Computed values

* Be₂C (Fm3̄m, no. 225): RPBE mean atomic volume 6.9 Å^3/atom [expt.: volume 6.77 Å³/atom (diffraction)]
* defect chalcopyrite HgGa2Se4 (I-4): optB88-vdW mean atomic volume 26.5 Å^3/atom
* zinc-blende ZnSe (F-43m): PBE mean atomic volume 23.6 Å^3/atom [expt.: volume 22.55 Å³/atom (diffraction)]
* pyrite-type RuSe₂: PBE+D3 mean atomic volume 17.4 Å^3/atom [expt.: volume 17.41 Å³/atom (diffraction)]
* rock-salt ClRb (Fm3̄m, no. 225): HSE06 mean atomic volume 36.9 Å^3/atom [expt.: volume 35.63 Å³/atom (diffraction)]
* rock-salt ClK (Fm3̄m, no. 225): r²SCAN+rVV10 mean atomic volume 30.3 Å^3/atom [expt.: volume 30.94 Å³/atom (diffraction)]
* Cs₂I₆Sn double perovskite: optB88-vdW mean atomic volume 44.0 Å^3/atom [expt.: volume 43.67 Å³/atom (293 K, diffraction)]
* TmPt2 (Fd-3m): BLYP mean atomic volume 19.6 Å^3/atom [expt.: volume 17.97 Å³/atom (diffraction)]
* L21 AlNi₂Zr: PET-OMATPES (a learned potential that was trained on r²SCAN), at its own relaxed structure and not DFT's mean atomic volume 14.1 Å^3/atom
* wittichenite (BiCu₃S₃): PBE+D3 (remark: it relaxed far from the starting structure) mean atomic volume 17.5 Å^3/atom [expt.: volume 19.26 Å³/atom (diffraction)]
* CuP₂ (P2₁/c, no. 14): HSEsol mean atomic volume 15.7 Å^3/atom [expt.: volume 16.14 Å³/atom (diffraction)]
* trirutile-type NiO₆Ta₂: PBE0 mean atomic volume 11.3 Å^3/atom [expt.: volume 11.33 Å³/atom (diffraction)]
* scheelite GeO₄Zr, using the r²SCAN-relaxed structure: AFQMC (remark: in a supercell of 12 atoms, carried to the infinite crystal by the RPA) mean atomic volume 10.4 Å^3/atom [expt.: volume 10.41 Å³/atom (diffraction)]
* Si₂Th₃ (P4/mbm, no. 127): PBE mean atomic volume 25.6 Å^3/atom [expt.: volume 25.50 Å³/atom (diffraction)]
* rock-salt FNa: PET-OMat (a learned potential that was trained on PBE), at its own relaxed structure and not DFT's mean atomic volume 12.9 Å^3/atom [expt.: volume 12.44 Å³/atom (303 K, diffraction)]
* CeAl2 (Fd-3m): r2SCAN mean atomic volume 21.3 Å^3/atom [expt.: volume 21.74 Å³/atom (diffraction)]
* A15 V3Sn (Pm-3n): B3LYP mean atomic volume 16.8 Å^3/atom [expt.: volume 15.35 Å³/atom (diffraction)]
* chalcopyrite CuSe₂Tl: optB86b-vdW mean atomic volume 26.0 Å^3/atom [expt.: volume 24.81 Å³/atom (diffraction)]
* Au₂Nb (P6/mmm, no. 191): r²SCAN+D3 mean atomic volume 16.9 Å^3/atom [expt.: volume 16.89 Å³/atom (diffraction)]
* GaNb₄S₈ (F4̄3m, no. 216): HSE06 mean atomic volume 19.2 Å^3/atom [expt.: volume 19.14 Å³/atom (293 K, diffraction)]
* SrB6 (Pm-3m): r²SCAN+D3 mean atomic volume 10.4 Å^3/atom
* Cu3Au-type Cu₃Pd: LAK mean atomic volume 13.4 Å^3/atom [expt.: volume 12.56 Å³/atom (diffraction)]
* alpha-alane (AlH₃): r2SCAN mean atomic volume 8.3 Å^3/atom [expt.: AlH3 (Pnnm): volume 9.52 Å³/atom (293 K, diffraction)]
* Ca₃LiO₆Os (R3̄c, no. 167): vdW-DF3-opt2 mean atomic volume 12.0 Å^3/atom [expt.: volume 12.17 Å³/atom (290 K, diffraction)]